Calculated properties

## NbS₂ (niobium disulfide) (space group I4₁/amd)
MACE-MPA-0 (machine-learned potential) results
formation energy: -0.80 eV atom⁻¹
experiment: NbS2 (phase not stated): formation enthalpy = -356 kJ/mol (298.15 K)

## orthorhombic BaI2 (space group Pnma), +3% biaxial strain in the (001) plane
MACE-MPA-0 (machine-learned potential) results
total energy per atom referenced to zero strain: 6.319 meV per atom
avg. in-plane stress (+ = tension): 0.703 GPa

## Y₂AlP₃ (space group P6̄m2)
DFT (PBEsol) results
formation energy: -1.01 eV atom⁻¹

## Ga3V3N8 (space group P-6), -2% biaxial strain in the (0001) plane
PET-OMAD-S (machine-learned potential) results
volume per atom: 12.5 Å³ per atom

## β-AgI (space group P63mc)
MACE-MPA-0+D3(BJ) (machine-learned potential) results
G_VRH: 4.17 GPa
VRH-averaged elastic modulus E: 11.96 GPa
C11: 35.20 GPa
C12: 27.80 GPa
C13: 25.59 GPa
C33: 42.81 GPa
experiment: shear modulus = 4.4 GPa (β), Young's modulus = 12 GPa (β), C11 = 29.3 GPa (wurtzite, 298 K), C12 = 21.3 GPa (295 K), C13 = 19.6 GPa (β, single crystal, 298 K, constant electric field), C33 = 35.4 GPa (wurtzite, 298 K)

## MgZnO₂ (space group Cm), uniaxial strain ε = +3% along [001]
DFT (r2SCAN) results
reciprocal of the direction-averaged inverse hole effective mass: 0.980 m₀

## WPt (space group P4/mmm), uniaxial strain ε = -4.5% along [110]
EAM (force field) results
remark: without LO-TO splitting
highest optical phonon frequency at Γ: 152 1/cm

## Cd₂STe (space group P4̄m2)
LAK results
bulk elastic modulus: 44 GPa